How well do first-principles methods describe half-Heusler ErAuPb?

### Volume
| source | value | notes |
|---|---|---|
| r²SCAN | 25.5 Å³/atom | calculated |
| experiment | 25.00 Å³/atom | diffraction |

### Lattice constant a
| source | value | notes |
|---|---|---|
| PBEsol | 6.778 Å | calculated |
| experiment | 6.694 Å | diffraction |